At the vdW-DF-cx level, CoRu [Pm3̄m, #221] shows a density of states within about 0.2 eV of the Fermi level of 1.780 states/eV per atom, a mean Fermi velocity of 3.073 10⁵ m/s, a spin polarisation near the Fermi level of -52.17 % and a largest spin moment on one atom of 1.284 μB.
According to revTPSS, rock-salt CdTe [Fm-3m] (-2.25% uniaxial strain along [110]) has a density of states within about 0.2 eV of the Fermi level of 0.382 states/eV per atom and a mean Fermi velocity of 5.367 10⁵ m/s.
At the rev-vdW-DF2 level, fcc In shows a density of states within about 0.2 eV of the Fermi level of 0.476 states/eV per atom and a mean Fermi velocity of 13.73 10⁵ m/s.
According to PBE, WAg3 [I4/mmm] (on the lattice of WPt3) has a density of states within about 0.2 eV of the Fermi level of 1.045 states/eV per atom and a mean Fermi velocity of 2.453 10⁵ m/s.
At the PBE level, Sn₂Ni₃Sb₂ [C2/m, #12] (under biaxial strain of +2% in the (001) plane) shows a density of states within about 0.2 eV of the Fermi level of 0.469 states/eV per atom, an energy relative to the unstrained cell of 6.839 meV/atom and a mean in-plane stress, positive in tension of 2.801 GPa.
At the PBE+rVV10L level, WTiCAl [R3m, #160] shows a density of states within about 0.2 eV of the Fermi level of 0.609 states/eV per atom and a mean Fermi velocity of 3.270 10⁵ m/s.
At the PBEsol level, Sc₂YN₃ [I4/mmm, #139] (under biaxial strain of -2.25% in the (110) plane, other dimensions fixed) shows a density of states within about 0.2 eV of the Fermi level of 0.031 states/eV per atom, an energy relative to the unstrained cell of 20.99 meV/atom and a mean in-plane stress, positive in tension of -12.55 GPa.
At the SCAN level, InSbTe3 [Immm] (at 2 GPa) (remark: doubtful) shows a density of states within about 0.2 eV of the Fermi level of 0.350 states/eV per atom.
At the LDA level, ordered Nb₀.₅Ta₀.₅Si [Pmm2, #25] shows a density of states within about 0.2 eV of the Fermi level of 0.390 states/eV per atom and a mean Fermi velocity of 6.758 10⁵ m/s.
At the rev-vdW-DF2 level, PtCrS₄ [P2/m, #10] shows a density of states within about 0.2 eV of the Fermi level of 0.437 states/eV per atom, a spin polarisation near the Fermi level of 41.44 % and a largest spin moment on one atom of 2.495 μB.
At the r2SCAN level, PdPt [Pm3̄m, #221] (with the lattice vectors of CoPd) shows a density of states within about 0.2 eV of the Fermi level of 0.914 states/eV per atom and a mean Fermi velocity of 6.199 10⁵ m/s.
At the PBE level, NiPdPtRu [Pmmm, #47] shows a density of states within about 0.2 eV of the Fermi level of 1.488 states/eV per atom and a mean Fermi velocity of 3.041 10⁵ m/s.
According to PBE+D3(BJ), WNbS₃Te [P3m1, #156] (under biaxial strain of +1.6% in the (0001) plane) has a density of states within about 0.2 eV of the Fermi level of 0.477 states/eV per atom, an energy relative to the unstrained cell of 6.826 meV/atom and a mean in-plane stress, positive in tension of 3.550 GPa.
At the r2SCAN+D3(BJ) level, Sn₂S₂SeTe [P3m1, #156] (under biaxial strain of -0.75% in the (0001) plane) shows a density of states within about 0.2 eV of the Fermi level of 0.218 states/eV per atom.
At the PBE level, LaNiLi [P-62m] (-1.2% uniaxial strain along [0001]) shows a density of states within about 0.2 eV of the Fermi level of 0.629 states/eV per atom, an energy relative to the unstrained cell of 0.516 meV/atom and a uniaxial stress, positive in tension of -0.573 GPa.
According to vdW-DF2, a sheet of ReTiSe₄ has a density of states within about 0.2 eV of the Fermi level of 0.392 states/eV per atom.
According to LDA, Ni3Sn2Bi2 [Cm] has a density of states within about 0.2 eV of the Fermi level of 0.453 states/eV per atom.
At the PBEsol level, 2H-Ag (under biaxial strain of -3.6% in the (0001) plane) shows a density of states within about 0.2 eV of the Fermi level of 0.284 states/eV per atom and a mean Fermi velocity of 13.62 10⁵ m/s.
At the PBE level, C15 Mn₂Zr shows a density of states within about 0.2 eV of the Fermi level of 1.080 states/eV per atom, a spin polarisation near the Fermi level of 41.88 % and a largest spin moment on one atom of 0.924 μB.
According to r2SCAN, beta-MoGe₂ (under biaxial strain of +1% in the (001) plane) has a density of states within about 0.2 eV of the Fermi level of 0.141 states/eV per atom, an energy relative to the unstrained cell of 3.536 meV/atom and a mean in-plane stress, positive in tension of 3.868 GPa.
According to PW91, NiPtAl6 [P-6m2] has a density of states within about 0.2 eV of the Fermi level of 0.489 states/eV per atom.
According to PBEsol, Ru₂Ti₂CN [I4̄m2, #119] has a density of states within about 0.2 eV of the Fermi level of 0.715 states/eV per atom.
According to revTPSS, Cs₄Ge₃S₃ [Fmm2, #42] has a density of states within about 0.2 eV of the Fermi level of 0.265 states/eV per atom.
At the r2SCAN level, Cr3AlN [Pm-3m] shows a density of states within about 0.2 eV of the Fermi level of 0.947 states/eV per atom.
According to PBEsol, AlCo₂CuO₄ [C2/m, #12] (at 3 gigapascals) has a density of states within about 0.2 eV of the Fermi level of 0.356 states/eV per atom.
According to AM05, FeMn [P4/mmm, #123] (remark: doubtful) has a density of states within about 0.2 eV of the Fermi level of 1.489 states/eV per atom and a mean Fermi velocity of 3.273 10⁵ m/s.
According to r2SCAN, VCaSrO₄ [I4mm, #107] has a density of states within about 0.2 eV of the Fermi level of 0.279 states/eV per atom, a spin polarisation near the Fermi level of 95.84 % and a largest spin moment on one atom of 0.788 μB.
At the PBE level, Ni₂TiCoGe₄ [Pm, #6] (under biaxial strain of +3% in the (100) plane, other dimensions fixed) shows a density of states within about 0.2 eV of the Fermi level of 0.551 states/eV per atom, an energy relative to the unstrained cell of 16.84 meV/atom and a mean in-plane stress, positive in tension of 5.649 GPa.
According to LDA, VTiGe₂Si₂ [C2, #5] (with the lattice vectors of TiTaGe₂Si₂) has a density of states within about 0.2 eV of the Fermi level of 0.398 states/eV per atom.
In the lab, ReB2 (P63/mmc) at ambient pressure shows a melting point of 2670 K (roughly, by thermal analysis). According to r2SCAN, hexagonal ReB2 [P63/mmc] (at 8 GPa) has a density of states within about 0.2 eV of the Fermi level of 0.194 states/eV per atom and a melting point of 2742 K.
At the PBEsol level, HfNbC2 [P4/mmm] (+4.5% biaxial strain in the (001) plane, other dimensions held) shows a density of states within about 0.2 eV of the Fermi level of 0.314 states/eV per atom, a mean Fermi velocity of 6.865 10⁵ m/s, an energy relative to the unstrained cell of 92.56 meV/atom and a mean in-plane stress, positive in tension of 25.00 GPa.
According to PBE+D3(BJ), NbSTe [P6̄m2, #187] (sheared by +2.4% between the [11̄00] and [0001] axes) has a density of states within about 0.2 eV of the Fermi level of 1.155 states/eV per atom, an energy relative to the unstrained cell of 0.487 meV/atom and a shear stress of 0.294 GPa.